Q: What does LAK give for rock salt LaTe?
A: The average volume per atom is 36.0 A^3/atom.
As measured, it has a volume of 33.22 Å³/atom (diffraction).

Task: estimate the vdW-DF3-opt2 result for rock-salt ScN (Fm-3m).
Answer: average volume per atom 11.3 A^3/atom
Experiment gives it a volume of 11.46 Å³/atom (diffraction).

Q: What does RPBE give for zero-dimensional perovskite Cs4PbBr6 (R-3c)?
A: The average volume per atom is 51.0 A^3/atom.
When it is measured, the volume is 42.84 Å³/atom (diffraction).

Q: What does HSEsol give for hexagonal InGaO3?
A: The average volume per atom is 11.2 A^3/atom.
Experiment gives it a volume of 11.42 Å³/atom (diffraction).

Task: estimate the vdW-DF-cx result for TlPbI3 (thallium lead iodide) (Cmcm).
Answer: average volume per atom 40.0 A^3/atom
In experiments on TlPbI3 (Cmcm), the volume is 40.81 Å³/atom (diffraction).

Task: estimate the revPBE+D3 result for LuCoC2 (lutetium cobalt carbide) (Amm2).
Answer: average volume per atom 11.1 A^3/atom

Q: What does PBEsol, at 300 K with vibrations, on the crystal relaxed again in that give for B3 BeTe?
A: The average volume per atom is 22.3 A^3/atom.

Q: What does optB88-vdW give for Tl2Cd2(SO4)3 (P213)?
A: The average volume per atom is 14.7 A^3/atom.
As measured, Tl2Cd2(SO4)3 (P213) has a volume of 14.89 Å³/atom (295 K, diffraction).

Q: What does PET-OMATPES (a learned potential that was trained on r2SCAN), at its own relaxed structure and not DFT's give for Li2O (lithium oxide) (Fm-3m)?
A: The average volume per atom is 7.9 A^3/atom.
Experimentally, it has a volume of 8.22 Å³/atom (diffraction).

Q: What does optB88-vdW give for fct FePt?
A: The average volume per atom is 14.0 A^3/atom.
Measurements on FePt (P4/mmm) find a volume of 13.70 Å³/atom (diffraction).

Q: What does BLYP give for ZnBr2 (zinc bromide) (I4_1/acd) (remark: it relaxed far from the starting structure)?
A: The average volume per atom is 43.9 A^3/atom.
In experiments on it, the volume is 29.42 Å³/atom (diffraction).

Q: What does revTPSS give for Cr2GeC MAX phase?
A: The average volume per atom is 11.0 A^3/atom.

Q: What does rVV10 give for Co2FeSi (Fm-3m)?
A: The average volume per atom is 11.2 A^3/atom.

Task: estimate the rVV10 result for double perovskite La2MgTiO6.
Answer: average volume per atom 12.6 A^3/atom
When it is measured, the volume is 12.10 Å³/atom (diffraction).

Q: What does B3LYP give for Co3Sn2S2 (cobalt tin sulfide) (R-3m)?
A: The average volume per atom is 17.6 A^3/atom.
In the lab, it shows a volume of 15.54 Å³/atom (diffraction).

Q: What does optB88-vdW give for EuIrGe3 (europium iridium germanide) (I4mm)?
A: The average volume per atom is 20.2 A^3/atom.

Q: What does r2SCANh give for ErPdSb (F-43m)?
A: The average volume per atom is 22.9 A^3/atom.

Task: estimate the PBE0 result for Zn2P2S6 (C2/m).
Answer: average volume per atom 22.6 A^3/atom

Task: estimate the HSE06+D3 result for Mn5Si3O12 (Ia-3d) (remark: D3 may have made this false).
Answer: average volume per atom 10.1 A^3/atom
As measured, Mn5Si3O12 (Ia-3d) has a volume of 10.40 Å³/atom (diffraction).

Q: What does PBEsol give for NaVSi2O6 (C2/c)?
A: The average volume per atom is 10.6 A^3/atom.
Experimentally, it has a volume of 10.70 Å³/atom (diffraction).

Task: estimate the revPBE+D3 result for LiBaB9O15 (R-3c).
Answer: average volume per atom 11.7 A^3/atom
As measured, it has a volume of 11.43 Å³/atom (diffraction).

Q: What does PBE0 give for La10OSe14 (I41/acd)?
A: The average volume per atom is 26.8 A^3/atom.
In experiments on it, the volume is 26.52 Å³/atom (153 K, diffraction).

Q: What does vdW-DF-cx give for CsBa2SnS4Cl (P21/c)?
A: The average volume per atom is 30.2 A^3/atom.
Measurements on CsBa2SnS4Cl (P21/c) find a volume of 30.44 Å³/atom (153 K, diffraction).

Q: What does optB88-vdW give for α-Co2Si?
A: The average volume per atom is 10.7 A^3/atom.
In the lab, Co2Si (Pnma) shows a volume of 10.89 Å³/atom (diffraction).

Task: estimate the HSE06 result for rock salt KH.
Answer: average volume per atom 22.8 A^3/atom
Measurements on it find a volume of 23.15 Å³/atom (diffraction).

Task: estimate the HSE06 result for spinel Tm2CdS4.
Answer: average volume per atom 24.6 A^3/atom

Q: What does HSE06 give for tetragonal PbTiO3 (P4mm)?
A: The average volume per atom is 13.6 A^3/atom.
Experiment gives it a volume of 12.67 Å³/atom (158 K, diffraction).

Q: What does LDA give for Zn2In2S5 (R3m)?
A: The average volume per atom is 20.9 A^3/atom.
In experiments on it, the volume is 22.00 Å³/atom (diffraction).

Task: estimate the MS2 result for Na2Ti2Sb2O (I4/mmm).
Answer: average volume per atom 20.3 A^3/atom
Measurements on Na2Ti2Sb2O (I4/mmm) find a volume of 20.40 Å³/atom (diffraction).

Task: estimate the vdW-DF-cx result for Cd4As2I3 (Pa-3).
Answer: average volume per atom 30.3 A^3/atom
When it is measured, the volume is 30.46 Å³/atom (diffraction).

Task: estimate the PBE+U result for galaxite (MnAl2O4).
Answer: average volume per atom 10.2 A^3/atom

Task: estimate the vdW-DF2 result for Ba2YInSe5 (Cmc21).
Answer: average volume per atom 33.0 A^3/atom
Measurements on it find a volume of 29.37 Å³/atom (153 K, diffraction).